Calculated properties

Pb2O3 (Cmcm), +2% uniaxial strain along [100] by PBE+D3 → calculated band gap 0.62 eV
TlSbSTe (Pmm2) by r²SCAN+rVV10 → calculated band gap 0.00 eV
YSi₂NbO₈ (I4̄m2) by HSE06@PBE → calculated band gap 4.86 eV
CuAlS2 (Amm2) by rev-vdW-DF2 → calculated band gap 0.00 eV [observed: CuAlS2 (chalcopyrite, I-42d): band gap 3.5 eV (direct)]
HfPtSi (Pnma), +2% equibiaxial strain in (001), other strain components zero by PBE → calculated band gap 0.00 eV
LaSb₂AlO₆ (R3), pressure: 7.5 GPa by HSE06@PBE → calculated band gap 3.65 eV
Sn₃S₅Se (P3m1), -1% uniaxial deformation along [112̄0] by PBE+D3 → calculated band gap 0.69 eV
K₂NaAlF₆ (Fm3̄m), under biaxial strain of +2% in the (111) plane by HSE03 → calculated band gap 8.90 eV
zinc-blende AlP, under biaxial strain of +2.25% in the (001) plane by HSE06 → calculated band gap 2.15 eV [observed: unstrained AlP (F-43m): band gap 2.45 eV (300 K)]
Co₃NiSi₈ (Cmmm), under biaxial strain of +1.6% in the (001) plane by PBE → calculated band gap 0.00 eV
SnMgO₂ (Pm), pressure: 16 GPa by r²SCAN+D3(BJ) → calculated band gap 0.66 eV
ordered Zr₀.₅Ti₀.₅O₂ (P4̄m2), with the lattice vectors of GeTiO₄ by r2SCAN → calculated band gap 2.91 eV [observed: unstrained Zr0.5Ti0.5O2 (alloy, Pbcn): band gap 3.65 eV (diffuse reflectance at room temperature)]
KLaZrTiO₆ (I4̄), +3% equibiaxial strain in (001), other strain components zero by PBEsol → calculated band gap 2.40 eV
Zn2HfSnO6 (R3) by HSE06@PBE → calculated band gap 4.29 eV
HfZrSn2S8, sheet by HSE06 → calculated band gap 2.16 eV
Hg3S2Te (I-4m2), on the lattice of Cd3S2Te by WC → calculated band gap 0.00 eV
HfTi3O8 (Cm), +2.4% shear strain between [001] and [010] by HSE06 → calculated band gap 4.47 eV
TiC (P6₃mc) by RPBE → calculated band gap 0.00 eV
TiMo₃ (R3̄m) by PBE → calculated band gap 0.00 eV
LuNbO₄ (P4̄m2) by HSE06 → calculated band gap 3.05 eV
As₂S₃ (C2/m), with the lattice vectors of As₂Se₃ by HSE06@PBE → calculated band gap 1.19 eV [observed: unstrained As2S3 (amorphous, glass): band gap 2.4 eV (approximate value)]
CsKFCl (P4/mmm), with the lattice vectors of CsRbFCl by HSE06@PBE → calculated band gap 6.05 eV
ordered CdSe₀.₅Te₀.₅ (P3m1) by PBE → calculated band gap 0.17 eV
MgPb₂TeO₆ (I4/mmm) by HSE06@PBE → calculated band gap 3.64 eV